First-principles data

Cu3AsS4 (Amm2, orthorhombic) by PET-OMat-S (machine-learned potential) → mean atomic volume 18.9 A^3/atom; vs experiment: Cu3AsS4 (Pmn21): volume 18.46 Å³/atom (diffraction)
molybdenum digermanide (P6222, hexagonal), -0.75% biaxial strain in the (0001) plane by r²SCAN0 → calculated energy band gap 1.16 eV; vs experiment: unstrained MoGe2 (phase not stated): band gap 0 eV (metallic, no gap)
Sr2ZrSnO6 (C2/m) by PBEsol → mean atomic volume 13.5 A^3/atom
SnPt3Y3 (Cmcm, orthorhombic) by PBEsol → bulk modulus B0 108 GPa
ZnSnPb2S4 (Pm, monoclinic) by PBEsol → calculated minimum direct band gap 1.458 eV
BiGaO4 (Cmmm, orthorhombic) by r²SCAN → mean atomic volume 11.8 A^3/atom
Sc4AsTeSe3 (P1, triclinic), P1 order by r²SCAN+SOC → density of states N(E) averaged over approximately EF ± 0.4 eV 0.352 states/eV per atom
NaBeAs (P63/mmc) by MVS → calculated energy band gap 1.99 eV
ThNa2F6 (Immm, orthorhombic) by r²SCAN-L → calculated minimum direct band gap 6.588 eV
RhCo2Nb3 (Cm, monoclinic), at 6 GPa by PET-OMat-S (machine-learned potential) → mean atomic volume 14.5 A^3/atom
BaSrPbRuO6 (F-43m) by r²SCAN (remark: not the ground state) → density of states N(E) averaged over approximately EF ± 0.2 eV 0.112 states/eV per atom, near-EF spin polarization -7.69 %, largest atomic spin magnetic moment 1.885 μB
NbBi2LiO6 (R3, rhombohedral) by MACE-MPA-0 (machine-learned potential) → formation energy from the elements -1.99 eV atom⁻¹